Simulation summary

Au2CuSn3 [C2/m] | r2SCAN | calculated energy band gap 0.00 eV
MoO3, 2D form, uniaxial strain εyy = +1%, y in-plane and ⊥ shortest lattice vector | PBE | calculated energy band gap 2.11 eV
RhCo [P3m1] | LDA (remark: not the ground state) | calculated energy band gap 0.00 eV
ordered GaP0.4As0.6 [I-4m2] | PBE | calculated energy band gap 0.66 eV [observed: GaP0.4As0.6 (alloy, F-43m): band gap 1.91 eV (300 K)]
TiPtS2Se2 [P2/m], on the lattice of HfPtS2Se2 | B3LYP | calculated energy band gap 1.17 eV
Cs3CuO [P63/mmc], uniaxial [1-100] strain of +1% | PBE+D3(BJ) | calculated energy band gap 1.38 eV
brownmillerite Sr2In2O5, +1.6% axial strain along [100] at fixed cross-section | HSE06@PBE | calculated energy band gap 2.22 eV
Sn2GeSiO8 [Cmm2], +1.5% biaxial strain in the (010) plane | HSE03 | calculated energy band gap 2.40 eV
CsCl-type RbCl | HSE06@PBE | calculated energy band gap 6.44 eV [observed: RbCl (rocksalt, Fm-3m): band gap 8.2 eV (80 K, direct, Γ15(3/2)-Γ1 interband threshold, optical absorption)]
LiBiO3 [R-3c], -1% isotropic strain within the (0001) plane | HSE06@PBE | calculated energy band gap 1.75 eV [observed: unstrained LiBiO3 (Pccn): optical gap 1.8 eV (diffuse reflectance)]
TiSiO4 [P2], +1.5% shear strain between [100] and [001] | B3LYP | calculated energy band gap 6.02 eV
ordered SnS1.5Se0.5 [Cm], Cm atomic arrangement | HSEsol | calculated energy band gap 1.67 eV
K4CrPtF12 [R-3m], +0.5% biaxial strain in the (0001) plane | HSEsol | calculated energy band gap 0.00 eV
ordered Mg0.5Hg0.5Se [Pm], (001) in-plane biaxial strain of +1%, no out-of-plane cell relaxation | PBEsol | calculated energy band gap 0.40 eV
Cu2SnS3 [Cc] | HSE06 (remark: doubtful: the step to a band edge, which was taken from another method's bands, may not hold here) | calculated energy band gap 0.54 eV
ordered In0.25Ga0.75Se [P3m1], constrained to the InGa3S4 lattice | HSE06 (remark: doubtful: the step to a band edge, which was taken from another method's bands, may not hold here) | calculated energy band gap 1.45 eV